| compound | space group | case | method | result | measured |
|---|---|---|---|---|---|
| W2FeB2 | Immm | (011) surface | r2SCAN meta-GGA | specific surface energy 3.76 J/m^2 | - |
| RbAg3Te2 | C2/m | - | HSE06 hybrid DFT | computed smallest direct gap 1.00 eV; computed E_g (with SOC) 0.85 eV | - |
| Ca3Al2O6 | P21 | - | r2SCAN meta-GGA | volume per atom 13.7 Å^3/atom | Ca3Al2O6 (Pm-3m): volume = 13.43 Å³/atom (diffraction) |
| Ta5Al3C | P63/mcm | interstitial carbon | r2SCAN meta-GGA | E_b of one added C atom -1.26 eV; volume change on inserting one C atom 6.3 Å3; change in total magnetic moment of the cell on adding one C atom 0.00 μB | - |